First-principles data

tantalum ditelluride, 2D sheet by SCAN → lowest optical-branch frequency at the BZ center (negative for an imaginary mode) 109.5 1/cm
Ni8SiGe3 (space group P-6m2), at 12 GPa by PBE → density of states N(E) averaged over approximately EF ± 0.4 eV 0.523 states/eV per atom
Ta2CN (space group P3m1), -3% biaxial strain in the (0001) plane by PBE → cell volume per atom 13.2 Å^3/atom
AuPbO2 (space group P63/mmc, hexagonal) by MACE-MPA-0 (machine-learned potential) → ΔEf -0.73 eV/atom
wurtzite cadmium telluride (space group P63mc, hexagonal), under 1.5 GPa pressure by r2SCAN → lowest optical-branch frequency at the BZ center (negative for an imaginary mode) 25.16 1/cm
Cd3SSeTe (space group Imm2, orthorhombic) by PBEsol → calculated smallest direct gap 0.441 eV
TiMo2SnSe8 (space group C2/m, monoclinic), -1% [001] uniaxial strain by PBEsol → calculated Eg 0.00 eV
Ta4Co7Ge6 (space group Im-3m, cubic) by r2SCAN → density of states N(E) averaged over approximately EF ± 0.4 eV 0.447 states/eV per atom, spin polarization around the Fermi energy -15.58 %, largest atomic spin magnetic moment 1.330 μ_B
Ga2AlP3 (space group P63mc) by r2SCAN → calculated smallest direct gap 2.011 eV
Ta2PdS6 (space group C2/m, monoclinic), +1.5% [010] uniaxial strain by PBE → calculated Eg 0.00 eV [experiment: Ta2PdS6 (C2/m): band gap = 0.82 eV (nanostructure, 3 layers)]
ordered Ge0.25Si0.75 (space group Pmm2, orthorhombic), under 1 GPa pressure by PBEsol → a-axis lattice constant 3.877 Å, unit cell dimension b 11.63 Å, unit cell dimension c 5.466 Å, density 3.171 g/cm^3, average nearest-neighbor distance 2.358 Å, smallest first-neighbour distance of silicon 2.343 Å
ordered Ba0.5Sr0.5CuO2 (space group Amm2, orthorhombic), -1.6% [100] uniaxial strain by MACE-MPA-0 (machine-learned potential) → strain energy 1.909 meV atom⁻¹, applied uniaxial stress (σ > 0 for tension) -2.425 GPa
ordered Cd0.2Zn0.8O (space group R3m, rhombohedral) by SevenNet-0 (machine-learned potential) → bulk modulus B0 120 GPa
BiSb3S6 (space group R3m, rhombohedral) by PBE+D3 → bulk modulus B0 33 GPa
potassium tantalate (space group Pm-3m, cubic), -3% [111] uniaxial strain by r2SCAN (remark: doubtful: the result may have an error that comes from the set-up or the analysis) → electron band mass 0.42 m₀ [experiment: unstrained KTaO3 (perovskite, Pm-3m): electron mass = 0.8 m_e (density-of-states, Seebeck coefficient)]
MoCrS6 (space group Fm-3m, cubic) by RPBE (remark: doubtful: it includes the strain energy of another functional's geometry) → ΔEf 0.17 eV/atom